Computed values

- FeSi-type AlPt: PET-OMat (a learned potential that was trained on PBE), at its own relaxed structure and not DFT's volume 14.8 Å^3/atom
- seligmannite (AsCuPbS3): r2SCAN+rVV10 unit cell dimension a 7.597 Å, b 8.057 Å, c 8.775 Å; vs expt.: a = 7.636, b = 8.081, c = 8.747 Å (diffraction, on the paper's own axes)